crystal & symmetry & system & functional & remark & result & experiment \\
\hline
Mn2SSe & No. 187 & -2% [1-100] uniaxial strain & GGA-PBEsol & - & average Fermi velocity 2.943 10⁵ m/s; largest on-site spin moment 3.543 μ_B; ΔE vs. the undeformed cell 1.647 meV atom⁻¹; uniaxial stress (tension positive) -1.494 GPa & - \\
CsCl-type ZrCu & - & -1% (111) biaxial strain & GGA-PBE & - & average Fermi velocity 3.002 10⁵ m/s & - \\
Zn & R-3m & - & optB88-vdW & doubtful & average Fermi velocity 13.98 10⁵ m/s & - \\
alpha-manganese monotelluride & - & -2% (0001) biaxial strain & GGA-PBE & - & average Fermi velocity 3.302 10⁵ m/s; largest on-site spin moment 3.811 μ_B; average in-plane stress (σ_xx + σ_yy)/2 (tensile > 0) -1.511 GPa & MnTe (P63/mmc): ordered moment 4.62 μB (for Mn, at 2 K, by neutron diffraction, on a single crystal) \\
InBBi2 & R3m & - & LDA & - & average Fermi velocity 6.949 10⁵ m/s & - \\
SnInCu2 & No. 123 & in the Ag2InSn lattice & GGA-PBEsol & - & average Fermi velocity 10.72 10⁵ m/s & - \\
MoWNb & No. 156 & -1% (0001) biaxial strain & SCAN & - & average Fermi velocity 7.910 10⁵ m/s; ΔE vs. the undeformed cell 3.091 meV atom⁻¹; average in-plane stress (σ_xx + σ_yy)/2 (tensile > 0) -3.005 GPa & - \\
nickel monoarsenide & No. 216 & - & GGA-PBEsol & doubtful & average Fermi velocity 6.325 10⁵ m/s & - \\
NbTaAsP & No. 156 & +3.6% shear deformation between [11-20] and [0001] & SCAN & doubtful & average Fermi velocity 3.108 10⁵ m/s & - \\
β1-trinickel silicide & - & +2.4% (111) biaxial strain & GGA-PBEsol & - & average Fermi velocity 1.648 10⁵ m/s; ΔE vs. the undeformed cell 16.37 meV atom⁻¹; average in-plane stress (σ_xx + σ_yy)/2 (tensile > 0) 10.13 GPa & - \\
InTlNP & No. 160 & - & PBE+D3(BJ) & doubtful & average Fermi velocity 3.892 10⁵ m/s & - \\
L10 CuNi & No. 123 & - & LDA (VWN) & - & average Fermi velocity 2.972 10⁵ m/s; direction-averaged Drude plasma frequency 5.879 eV; in-plane Drude plasma frequency 6.139 eV; Drude plasma energy ħω_p along the c axis 5.322 eV; ⟨ρλ⟩ (orientational average) 6.617 10⁻¹⁶ Ω m²; ρλ figure of merit for basal-plane transport 5.886 10⁻¹⁶ Ω m² & - \\
SnNiIn2 & No. 156 & - & GGA-PBE & doubtful & average Fermi velocity 6.896 10⁵ m/s & - \\
AlInC & No. 216 & - & r2SCAN+SOC & doubtful & average Fermi velocity 11.32 10⁵ m/s & - \\
FeIr3 & Pm-3m & - & revPBE & not the ground state; doubtful & average Fermi velocity 3.091 10⁵ m/s & - \\
SnInAg2 & No. 187 & -0.75% [0001] uniaxial strain & GGA-PBEsol & doubtful & average Fermi velocity 9.441 10⁵ m/s & - \\
Nb2CN & No. 156 & +1.5% (0001) biaxial strain & GGA-PBE & doubtful & average Fermi velocity 3.859 10⁵ m/s & - \\